compound; symmetry; case; functional; calculated smallest valence-to-conduction band gap at the same k-point [eV]; observed
dicalcium plumbide (Ca2Pb); Fm-3m; -; HSE06; 1.139; Ca2Pb (PbCl2 type, Pnma): band gap = 0.46 eV
2H-SiC; P63mc; -; PBE0@PBE; 5.736; SiC (3C, F-43m): smallest direct gap = 5.8 eV (X5v-X1c critical point transition, assigned with band calculation, reflectivity)
ordered Mg0.5Zn0.5O; P-6m2; +1% (0001) biaxial strain; GW (G0W0 from PBE); 3.746; Mg0.5Zn0.5O (alloy, P63mc): band gap = 4.5 eV (film)
potassium hexafluoroaurate(V) (KAuF6); R-3m; using the KAsF6 cell parameters; PBEsol; 2.104; -
β-plumbous fluoride; -; -; GLLB-SC; 7.334; band gap = 5.84 eV (298 K, reflectance)
antifluorite dilithium telluride; -; +2.4% axial strain along [111] at fixed cross-section; mBJ; 4.223; -
NaMgAs; P4/nmm; +2% biaxial strain in (001), no Poisson relaxation; TASK; 3.048; -
YBi2O4I; P4/mmm; -; GW (G0W0 from PBE); 2.618; -
trimagnesium diantimonide (Mg3Sb2); P-3m1; P = 2 GPa; PBE; 1.222; -
B3 aluminum monophosphide; -; [111] axis strained uniaxially by +2%; GW (G0W0 from PBE); 3.940; unstrained AlP (zincblende, F-43m): smallest direct gap = 3.63 eV (4 K, optical)
β-trilithium antimonide; -; -; PBE; 2.468; Li3Sb (Fm-3m): smallest direct gap = 3.1 eV (film, optical)
RbScS2; R-3m; -; r²SCAN; 2.874; -
B1 rubidium fluoride; -; -; HSE06@PBE; 7.968; band gap = 10.3 eV
aluminium arsenide (AlAs); -; -0.8% (111) biaxial strain; GW (G0W0 from PBE); 2.993; unstrained AlAs (zincblende, F-43m): smallest direct gap = 3.02 eV (300 K, earlier measurement quoted from literature)
O3-lithium cobalt dioxide; -; -; RPBE; 0.924; -
ordered ZnSe0.5Te0.5; P-4m2; -3.6% biaxial strain in (001), no Poisson relaxation; PBE0@PBE; 2.744; unstrained ZnSe0.5Te0.5 (alloy, F-43m): band gap = 2.12 eV
β-trilithium nitride; -; [1-100] axis strained uniaxially by -3%; HSE06@PBE; 3.350; -
CaMoO4; I41/amd; on the lattice of CaCrO4; PBE; 3.784; unstrained CaMoO4 (tetragonal scheelite, I41/a): band gap = 3.79 eV (powder, UV-vis diffuse reflectance)
Ge2Si; I41/amd; +3% (001) biaxial strain; LAK; 0.604; -
ordered Sc0.5In0.5N; R3m; +2.25% axial strain along [11-20] at fixed cross-section; vdW-DF-C09; 1.306; -
antifluorite dirubidium sulfide; -; -; HSE06@PBE; 3.421; -
wurtzite boron monophosphide; P63mc; -; GW (G0W0 from PBE); 3.591; BP (F-43m): smallest direct gap = 4.25 eV (film, photo- and electroreflectance)
BAlP2; P3m1; -; RPBE; 1.168; -
NaCl-type strontium monoselenide; -; +3% (001) biaxial strain; PBEsol; 2.611; unstrained SrSe (NaCl type, Fm-3m): smallest direct gap = 4.47 eV (single crystal, 2 K, direct gap at X point)